{"formula": "zinc-blende GaAs", "sg": "F-43m", "case": "(110) surface, 4.0 Å film", "observed": "surface energy 0.76 J/m² (single crystal, (110) face, double cantilever beam)", "xc": "PBE", "remark": "doubtful: it includes the strain energy of another functional's geometry", "specific surface energy [J/m^2]": 0.47}
{"formula": "tantalum nitride Ta4N5", "sg": "#87", "case": "neutral nitrogen self-interstitial (N_i), supercell size: 36 atoms", "xc": "TPSS", "DOS within ~0.4 eV of EF [states/eV per atom]": 0.171}
{"formula": "(110)-oriented bcc Mo surface", "case": "11.1 Å thick", "observed": "Mo (Im-3m): mean surface energy 1.96 J/m² (solid at melting point)", "xc": "spline MEAM (force field)", "specific surface energy [J/m^2]": 2.62}
{"formula": "Ca2AsBr", "sg": "P3m1", "xc": "PBEsol", "cell parameter a [Å]": 4.344, "unit-cell edge length c [Å]": 7.537, "mass density [g cm⁻³]": 3.168, "mean nearest-neighbour distance [Å]": 2.879, "Br–neighbour distance averaged over the 4 closest atoms [Å]": 3.026}
{"formula": "ordered Sc0.6In0.4N", "sg": "#12", "xc": "PBE", "remark": "doubtful", "harmonic mean of the directional hole effective masses [m0]": 0.784}
{"formula": "CrB-type NiB", "observed": "volume 8.02 Å³/atom (diffraction)", "xc": "SevenNet-0 (machine-learned potential)", "volume [Å³ per atom]": 8.0}
{"formula": "rutile SnO2", "sg": "P42/mnm", "case": "(001) surface, 6.4 Å film", "observed": "bulk SnO2 (rutile, P42/mnm): band gap 3.5 eV", "xc": "HSE06@PBE", "calculated VBM–CBM gap [eV]": 2.44}
{"formula": "(110)-oriented L10 AuCu surface", "case": "12.0 Å thick", "xc": "PBE", "remark": "doubtful: it includes the strain energy of another functional's geometry", "specific surface energy [J/m^2]": 1.13}
{"formula": "4H-SnSe2", "case": "isolated sheet, 1 layer thick", "xc": "RPBE+D3", "ionization potential (IP) [eV]": 5.96}
{"formula": "B4AlAs5", "sg": "Imm2", "xc": "PBE", "volume [Å³ per atom]": 15.7}
{"formula": "Co-Ni-Al compound CoNiAl2", "sg": "#4", "case": "(001) slab, 13.7 Å thick", "xc": "PBEsol", "mean nearest-neighbour distance [Å]": 2.368, "z_max − z_min of the slab's atomic positions [Å]": 12.91, "minimum nearest-neighbour distance [Å]": 2.314}
{"formula": "hafnium tungsten zirconium silicide HfW2ZrSi4", "sg": "#6", "xc": "r2SCAN", "volume [Å³ per atom]": 15.7}
{"formula": "(111)-oriented L12 PdPt3 surface", "case": "4.6 Å thick", "xc": "LDA", "E_vac − EF [eV]": 5.89}
{"formula": "niobium arsenide NbAs2", "sg": "#12", "case": "(100) slab, 8.1 Å thick", "xc": "PBEsol", "mean nearest-neighbour distance [Å]": 2.612, "z_max − z_min of the slab's atomic positions [Å]": 6.349, "minimum nearest-neighbour distance [Å]": 2.565}
{"formula": "Nb2VTiN4", "sg": "P-3m1", "xc": "PBEsol", "cell parameter a [Å]": 2.889, "unit-cell edge length c [Å]": 10.94}
{"formula": "ordered In0.75Ga0.25S", "sg": "#8", "case": "isolated sheet, 1 layer thick", "xc": "HSE06@PBE", "remark": "doubtful", "ionization potential (IP) [eV]": 6.93}
{"formula": "(10-10)-oriented wurtzite AlN surface", "case": "10.8 Å thick", "observed": "bulk AlN (hexagonal, P63mc): band gap 6.3 eV", "xc": "HSE06@PBE", "calculated smallest valence-to-conduction band gap at the same k-point [eV]": 4.049}
{"formula": "silver indium bromide AgInBr4", "sg": "#14", "xc": "PET-OMat-S+D3(BJ) (machine-learned potential)", "volume [Å³ per atom]": 28.8}
{"formula": "(11-20)-oriented MoSiC2 surface", "sg": "#160", "case": "6.2 Å thick", "xc": "PBE", "E_vac − EF [eV]": 4.55}
{"formula": "SiSe2", "sg": "#15", "case": "substitutional bromine on the selenium site (BrSe), 1 out of 24", "xc": "rev-vdW-DF2", "remark": "doubtful: the moment doesn't fit the electron count, so bands are partly filled on this k-mesh", "total magnetic moment per cell [μB]": 0.554, "maximum spin magnetic moment on a single atom [μB]": 0.067}
{"formula": "GeSi2C2Sn", "sg": "#156", "case": "substitutional aluminum on the silicon site (AlSi) (site 2 of 4), 1 out of 12", "xc": "PBEsol", "substitution energy [eV]": 0.11}
{"formula": "BC2N", "sg": "P2221", "case": "(110) surface, 12.8 Å film", "xc": "MS2", "E_vac − E_CBM [eV]": 4.97}
{"formula": "Ti-Au-Cu compound TiAuCu2", "sg": "#123", "xc": "PET-OMat-S (machine-learned potential)", "lowest optical-branch frequency at the BZ center (negative for an imaginary mode) [cm-1]": 121.0}
{"formula": "Ru-Ni compound RuNi3", "sg": "#59", "xc": "PBEsol", "cell parameter a [Å]": 4.104, "cell parameter along the b axis [Å]": 5.013, "unit-cell edge length c [Å]": 4.323, "mass density [g cm⁻³]": 10.35, "mean nearest-neighbour distance [Å]": 2.488, "minimum nearest-neighbour distance [Å]": 2.484}